Simulation summary

Experimentally, NiWO4 (P2/c) has an optical gap of 3.0 eV (from a Tauc plot that assumes an indirect gap, at room temperature, by optical absorption, on a platelet of compacted powder). With G0W0@r²SCAN, we obtain for wolframite nickel tungstate (start: r²SCAN) an Eg (G0W0/r2SCAN) of 3.48 eV, a G0W0/r2SCAN lowest spin-allowed direct bandgap of 3.55 eV, a CBM spin splitting (G0W0, r²SCAN starting point) of 0.00 eV and a VBM spin splitting from G0W0 with an r2SCAN starting point of 0.00 eV.

Calculations on 1T-Li₂NiO₂ (start: r²SCAN) with G0W0@r²SCAN yield an Eg (G0W0/r2SCAN) of 5.34 eV, a G0W0/r2SCAN lowest spin-allowed direct bandgap of 5.41 eV, a CBM spin splitting (G0W0, r²SCAN starting point) of 0.00 eV and a VBM spin splitting from G0W0 with an r2SCAN starting point of 0.00 eV.

With G0W0@r²SCAN, we obtain for triclinic NiV₂Te₂O₁₀ (space group P1̄) (start: r²SCAN) an Eg (G0W0/r2SCAN) of 2.98 eV, a G0W0/r2SCAN lowest spin-allowed direct bandgap of 2.98 eV, a CBM spin splitting (G0W0, r²SCAN starting point) of 0.00 eV and a VBM spin splitting from G0W0 with an r2SCAN starting point of 0.00 eV.